Simulation summary

Compound; Space group; Case; observed; Theory; Remark; Result
N3 Nb2 V1; Cm, #8; with the lattice vectors of TaNb2N3; -; HSE06; -; calculated E_g 0.00 eV
Ag2 F5 Sc1; Immm, #71; -; -; r2SCAN+D3(BJ)-ATM; -; V/N 14.2 Å³/atom
CuInSn; P63mc; -; -; PBEsol; -; ΔE_f 0.04 eV atom⁻¹
HgGa2SeTe3; P1; -; -; PBEsol; doubtful; "average high-frequency dielectric constant 11.54; zero-frequency electronic refractive index (directional average) 3.397"
Au2 Ga1 La1 Zn1; I-4m2, #119; with the lattice vectors of SrAu2ZnGa; -; PBEsol; -; ρ × λ parallel to the c axis 19.87 10⁻¹⁶ Ω m²
Ca1 Co2 Si2; I4/mmm, #139; -; -; r2SCAN; -; "crystallographic density D_x 4.814 g cm⁻³; average nearest-neighbor distance 2.406 Å; average distance between Co and its 4 nearest neighbours 2.249 Å"
BeMg3S4; P-43m; -; -; BEEF-vdW; -; bulk elastic modulus 62 GPa
Co2 Ga1 V1; P4/mmm, #123; -; Co2 Ga1 V1 (Fm-3m): formation enthalpy -113.6 kJ/mol, or -0.2943 eV/atom (powder, 298 K, high-temperature direct synthesis calorimetry); PBEsol; -; ΔE_f -0.23 eV atom⁻¹
Li3 Na1 S4 Ti1; P-43m, #215; -; -; HSE06; -; calculated E_g 3.74 eV
Al1 Cd1 Cr1 F6; P312, #149; with the lattice vectors of CrCdInF6; -; DD-RSH-CAM; -; maximum local spin moment 2.931 μ_B
TaAs2; P6222; -; -; LDA; -; density of states within about 0.4 eV of the Fermi energy 0.513 states/eV per atom
As3 Be4 Rb1; P4/mmm, #123; -; -; MACE-MPA-0+D3(BJ) (machine-learned potential); -; V/N 17.1 Å³/atom